Task: estimate the DFT (LDA) result for monoclinic GaInNAs (Pc, No. 7) (superlattice, 2/2 stacking).
Answer: calculated electronic band gap 0.00 eV

Q: What does DFT-PBEsol give for trigonal H2Cd2O2BrCl (P3m1, No. 156) (superlattice, 3/3 stacking)?
A: The directionally averaged hole effective mass (harmonic mean) is 0.875 mₑ.

Task: estimate the rVV10 result for a two-dimensional structure of GeBi2SeTe3 (parallel bilayer, Se-on-Te stacking) (remark: doubtful).
Answer: work function φ 4.24 eV

Q: What does PET-MAD-S 1.6 (machine-learned potential) give for monoclinic TaZrGe2Si2 (P2, No. 3) (superlattice, 2/2 stacking)?
A: The K_0 is 133 GPa.

Task: estimate the PBE+D3(BJ) result for a two-dimensional structure of PtS2 (bilayer, 0° twist, S atop S).
Answer: interlayer binding energy of the bilayer 0.268 J/m²

Task: estimate the DFT-r2SCAN result for NaMgAs (P4/nmm) (remark: doubtful: it includes the strain energy of another functional's geometry).
Answer: heat of formation -0.80 eV/atom

Q: What does PW91 give for monoclinic Sn4CuAgNiCo (P2/m, No. 10) (superlattice, 1/1 stacking)?
A: The density of states N(E) averaged over approximately E_F ± 0.4 eV is 0.520 states/eV per atom.

Task: estimate the PET-OMAD-S (machine-learned potential) result for BaAuBi (P63/mmc).
Answer: cell volume per atom 31.8 Å³ per atom
In the lab, it shows a volume of 31.84 Å³/atom (diffraction).